Computed values

PBEsol run on orthorhombic Zn₂MnGe₂ in #44 finished: volume = 17 Å³/atom
PBE run on 2H-gold, +1% biaxial strain in the (11-20) plane finished: volume = 18 Å³/atom; vs experimental value: unstrained Au (P63/mmc): volume 17.77 Å³/atom (diffraction)